Calculations on monoclinic Mn₃IrRhTe₈ (space group Cm) (external pressure of 4 GPa) with HSEsol (remark: doubtful: it relaxed to a cell whose proportions differ from the given one's by over 8%) yield a net magnetic moment of 0.87 μB/atom. Calculations on orthorhombic SnTeSe (space group Pmn2₁) with r2SCAN meta-GGA yield a bulk modulus of 27 GPa. In experiments on unstrained AgGaP2Se6 (P-31c), the volume is 23.44 Å³/atom (diffraction). Calculations on trigonal AgGaP₂Se₆ (space group P-31c) (+0.5% (0001) biaxial strain) with rev-vdW-DF2 yield a volume of 23.7 Å³/atom. Calculations on tetragonal MnCo₂Al₂Ga₂ (space group P4mm) with DFT-LDA yield a density of states within about 0.4 eV of the Fermi level of 0.659 states/eV per atom, a spin polarisation near the Fermi level of -31.74 % and a largest spin moment on one atom of 1.378 μB. Calculations on rhombohedral BiInCl₆ (space group R-3) with DFT (PBEsol) yield a bulk modulus of 24 GPa. With TASK, we obtain for monoclinic lead manganese tungstate (space group C2/m) a largest spin moment on one atom of 4.593 μB. Experiment gives TiTe2 (P-3m1) a band gap of 0 eV (metallic, no gap). With TASK, we obtain for 1T-titanium ditelluride (space group P-3m1) a theoretical band gap of 0.00 eV. With v2-sregTM, we obtain for orthorhombic Mn₅Ni (space group Amm2) a density of states within about 0.2 eV of the Fermi level of 1.310 states/eV per atom. Calculations on tetragonal Ru₄Pt₃ (space group I4/mmm) with v2-sregTM yield a density of states within about 0.2 eV of the Fermi level of 0.862 states/eV per atom. With HSE06@PBE, we obtain for a freestanding sheet of indium monosulfide an electron affinity of 4.29 eV. With rSCAN, we obtain for tetragonal HfAg (space group P4/nmm) (+2.25% [100]/[001] shear strain) a reflectance at 589 nm of 55.85 %, a refractive index at 589 nm of 3.803, an extinction coefficient at 589 nm of 3.374, a refractive index at 193 nm of 1.775 and an extinction coefficient at 193 nm of 1.780. Calculations on rhombohedral Ga₅B₂N₅P₂ (space group R3m) with r2SCAN+rVV10 yield a density of states within about 0.4 eV of the Fermi level of 0.271 states/eV per atom.